DFT results

## Co<sub>2</sub>PtCu<sub>4</sub> (space group Imm2, orthorhombic)
DFT-r2SCAN results
net magnetic moment μ: 0.60 μ_B/atom

## 3R-indium(II) selenide, under biaxial strain of +2.4% in the (10-10) plane, other dimensions fixed
evGW0@r2SCAN results
calculated min. direct gap: 1.409 eV
measured: unstrained InSe (rhombohedral, R3m): smallest direct gap = 1.35 eV

## C<sub>14</sub>H<sub>8</sub>Hg<sub>2</sub>I<sub>4</sub>S<sub>6</sub> (space group P-1, triclinic), biaxially strained by +0.75% in the (001) plane
optB88-vdW results
calculated electronic band gap: 1.85 eV

## CdI2-type stannic selenide, biaxially strained by +0.75% in the (10-10) plane
HSE06+D3 results
average volume per atom: 27.3 Å3/atom
measured: unstrained SnSe2 (P-3m1): volume = 25.64 Å³/atom (diffraction)

## Pb3Ge5Se2Te6 (space group Cm), +0.5% uniaxial strain along [100]
DFT-PBEsol results
strain energy per atom: 0.080 meV per atom
uniaxial stress (tension positive): 0.198 GPa

## UNi<sub>2</sub>P<sub>2</sub> (space group I4/mmm, tetragonal)
DFT-r2SCAN results
net magnetic moment μ: 0.47 μ_B/atom

## ordered Sn<sub>0.75</sub>Ge<sub>0.25</sub>Te (space group Pmmm, orthorhombic)
rev-vdW-DF2 results
remark: doubtful: it includes the strain energy of another functional's geometry
E − E(P2/c ordering): 1.743 meV per atom

## thortveitite (scandium pyrosilicate), at 3 gigapascals
DFT-HSE06 results
calculated electronic band gap: 6.47 eV

## PtNi<sub>7</sub> (space group P-6m2, hexagonal), uniaxially strained by +0.5% along [11-20]
DFT-r2SCAN results
DOS within ~0.2 eV of E<sub>F</sub>: 1.499 states/eV per atom
spin polarisation near the Fermi level: -79.83 %
maximum site-projected spin moment: 0.771 μB

## Hf<sub>3</sub>NbO<sub>8</sub> (space group Cmmm, orthorhombic)
DFT-HSE06 results
remark: doubtful: it includes the strain energy of another functional's geometry
enthalpy of formation: -3.23 eV per atom

## NbW2Mo8 (space group C2/m)
DFT-r2SCAN results
DOS within ~0.4 eV of E<sub>F</sub>: 0.508 states/eV per atom

## PuNi<sub>5</sub> (space group P6/mmm, hexagonal), biaxially strained by +1% in the (0001) plane
DFT-PBEsol results
half-trace of the in-plane stress tensor (compression negative): 3.102 GPa